Calculated properties

formula, symmetry, system, theory, remark, atomic volume [Å3/atom], experiment
tetragonal Co4MnNi3, No. 115, "(100) biaxial strain, ε = -0.8%", MEAM (force field), -, 11, -
hexagonal tantalum diboride, -, -, SevenNet-l3i5 (machine-learned potential), -, 9, volume = 8.90 Å³/atom (diffraction)
PbZnS2, P3m1, -, PET-OMat-S (machine-learned potential), -, 27, -
cubic platinum monogermanide, No. 221, -, DFT-LDA, -, 15, PtGe (Pnma): volume = 16.08 Å³/atom (diffraction)
TiO2, P42/nmc, at 8 GPa, GGA-PBEsol, -, 9, TiO2 (P42/mnm) at ambient pressure: volume = 10.41 Å³/atom (diffraction)
monoclinic AlIn2N4Y, No. 8, -, PET-OMat-S (machine-learned potential), -, 15, -
tetragonal AlGaP2, No. 115, -, PET-OMat-S (machine-learned potential), -, 21, -
cubic tin disulfide, No. 227, -, SevenNet-0 (machine-learned potential), -, 24, -
monoclinic Hf3N4Zr, No. 12, -, PET-OMat-S (machine-learned potential), -, 12, -
marcasite-type osmium diphosphide, -, under uniaxial strain of +1% in the [100] direction, MACE-MPA-0 (machine-learned potential), -, 15, unstrained OsP2 (Pnnm): volume = 14.64 Å³/atom (diffraction)
trigonal CrMo7N8, No. 156, -, SevenNet-l3i5 (machine-learned potential), -, 10, -
cubic Co3Fe4Ni, No. 229, under uniaxial strain of +2% in the [111] direction, MEAM (force field), -, 12, -
Ba2AuSbTe4, Pmmm, -, r²SCAN, -, 38, -
trigonal tellurium, No. 152, "(0001) biaxial strain, ε = +1%", PBEsol+D3(BJ), -, 30, unstrained Te (P3121): volume = 33.94 Å³/atom (diffraction)
cristobalite-type boron arsenate, -, -, PBE+D3(BJ), -, 11, volume = 11.26 Å³/atom (diffraction)
Pb3ZrTi2O9, Cmm2, -, MACE-MPA-0 (machine-learned potential), -, 15, -
TaZn2, Fd-3m, -1% uniaxial strain along [111], PET-OMat-S (machine-learned potential), -, 15, -
α-silicon nitride, -, -, GFN1-xTB (tight binding), -, 11, volume = 10.49 Å³/atom (diffraction)
rhombohedral O3PV, No. 160, -, GGA-PBEsol, not the ground state, 12, -
NaVO2, C2/m, -, GGA-PBE, -, 10, -
trigonal MgS6Zn5, No. 156, -, GGA-PBE, -, 21, -
tetragonal NaO6Pb2Y, No. 123, -, GGA-PBEsol, -, 15, -
orthorhombic Cl3Li2P3Ta2, No. 38, -, GGA-PBE, -, 19, -
cubic cesium lead bromide, -, under uniaxial strain of -3% in the [110] direction, r²SCAN, -, 41, unstrained CsPbBr3 (Pm-3m): volume = 40.45 Å³/atom (diffraction)
trigonal S3SeW2, No. 164, "ordering with P-3m1 symmetry, 5% of pairs unlike", r²SCAN+D3(BJ), -, 19, -
trigonal PbSSeZn, No. 156, -, GGA-PBEsol, -, 27, -
rhombohedral Cl3I3Rb2Se, No. 160, -, SevenNet-0 (machine-learned potential), doubtful: it relaxed to a cell whose proportions differ from the given one's by over 8%, 38, -
hexagonal As2F2SbTa, No. 187, -, PBE+D3(BJ), -, 18, -
Sr2ScS3F, I4mm, at 3 GPa, SevenNet-0 (machine-learned potential), -, 23, -
orthorhombic BiO4Se2Y3, No. 38, "(010) biaxial strain, ε = -1%", r²SCAN, -, 18, -
Se5S, P1, +2% uniaxial strain along [001], DFT-LDA, -, 23, -
rhombohedral As4Ga5P, No. 160, "(0001) biaxial strain, ε = +1%", PET-OMat-S (machine-learned potential), -, 24, -